[HSE06] Zn2SnGeO6 (space group #146): calculated band gap = 3.77 eV
[HSE06] Sr2HgUO6 (space group #166): calculated band gap = 3.65 eV
[G0W0 with spin-orbit coupling] SrP (space group P-62m): calculated band gap = 1.53 eV
[r²SCAN+rVV10] A-type Y2O3: calculated band gap = 4.66 eV [experimental value: Y2O3 (Ia-3): band gap 5.6 eV (approximate value)]
[HSE06] LiBeAs (space group #129): calculated band gap = 1.58 eV
[r2SCAN] K3MgIrH6 (space group #149): calculated band gap = 0.00 eV
[PBEsol] KAsH2 (space group #5): calculated band gap = 2.10 eV
[HSE06] CaBi2SnI4 (space group #164): calculated band gap = 0.68 eV
[r2SCAN] BaZnOTe (space group R3m): calculated band gap = 2.41 eV
[DD-RSH-CAM with spin-orbit coupling] Ga6S7 (space group #164): calculated band gap = 2.00 eV
[HSE06] LuAgSe2 (space group #113): calculated band gap = 1.89 eV
[r²SCAN+rVV10] RbScBr3 (space group #194): calculated band gap = 0.00 eV
[HSE06] Na4MgW3O12 (space group #9): calculated band gap = 6.15 eV
[HSE06] HgAu2I4 (space group C222): calculated band gap = 1.57 eV
[HSE06] TlAlF4 (space group #63): calculated band gap = 5.24 eV
[r²SCAN+rVV10] Ge7Sb2Se10 (space group #8): calculated band gap = 0.32 eV
[r²SCAN+rVV10] RbCuO (space group #139): calculated band gap = 1.49 eV
[r²SCAN+rVV10] Rb2Pb2O3 (space group #199): calculated band gap = 2.05 eV
[HSE06] Na2ZnCl4 (space group #62): calculated band gap = 6.18 eV
[DD-r²SCANH with spin-orbit coupling] CsAu3S2 (space group #164): calculated band gap = 2.88 eV
[HSE06] BaSb2Te2S2 (space group P21/m): calculated band gap = 0.34 eV
[HSE06] Rb2Cu2TiS4 (space group #132): calculated band gap = 2.63 eV [experimental value: band gap 2.19 eV (optical absorption)]
[r2SCAN] ScMg (space group #227): calculated band gap = 0.00 eV
[HSE06] Sb2SeS2 (space group P3m1): calculated band gap = 0.87 eV [experimental value: Sb2SeS2 (alloy, Pnma): band gap 1.42 eV (film, optical transmission)]